Calculated properties

rhombohedral InTaF₆ (No. 148) | LDA (remark: doubtful: it includes the strain energy of another functional's geometry) | formation energy: -3.09 eV/atom
orthorhombic uranium(V,VI) oxide (U₃O₈) (No. 65), (010)-plane biaxial strain: +2.25% | CHGNet 0.3.0 (machine-learned potential) | volume: 15.9 Å³/atom [experiment: unstrained U3O8 (C222): volume = 15.08 Å³/atom (diffraction)]
LaPtAlO6 (P312), -1% biaxial strain in the (10-10) plane | BLYP | volume: 13.6 Å³/atom
tetragonal La₂Pt₅Si₂ (No. 123) | HSE06 | density of states within about 0.2 eV of the Fermi level: 0.312 states/eV per atom
tetragonal CsRbOsO₄ (No. 82) | HSE06 | computed smallest direct gap: 2.702 eV
Pt4Zn3Al (I4/mmm) | PBEsol | volume: 14.0 Å³/atom
GaAlPSb (P3m1), +2.25% shear strain between [0001] and [11-20] | r2SCAN | lowest optical phonon at the zone centre (negative if imaginary): 57.13 cm⁻¹
hexagonal GaSeF (No. 186) | HSE06 | computed smallest direct gap: 1.371 eV | hole mass (harmonic mean over directions): 0.210 m_e
hexagonal uranium monoarsenide (UAs) (No. 194), initialized in the NiAs-type phase | PBEsol | bulk modulus: 86 GPa [experiment: UAs (6-coordinated, Fm-3m): bulk modulus = 100.7 GPa]
cubic hafnium dioxide (HfO₂) (No. 205), at the lattice parameters of PtO₂ | M06-SX | computed smallest direct gap: 7.189 eV | median energy of the optical transitions: 12.48 eV [experiment: unstrained HfO2 (monoclinic, P21/c): smallest direct gap = 5.61 eV (powder, 300 K, diffuse reflectance)]
SmAg2Ge2 (I4/mmm) | PBEsol | lattice constant a: 4.283 Å | lattice constant c: 10.81 Å | density: 8.564 g/cm³ | mean distance to the nearest neighbour: 2.663 Å | shortest distance from Ag to its first shell of neighbours: 2.612 Å | longest distance from Ag to its first shell of neighbours: 2.612 Å [experiment: a = 4.226, c = 11.045 Å (powder X-ray diffraction of crushed crystals)]
TiSi2-type titanium digermanide, uniaxially strained by +1% along [100] | PBEsol+DMFT | computed band gap: 0.00 eV [experiment: unstrained TiGe2 (Fddd): band gap = 0 eV (metallic, no gap)]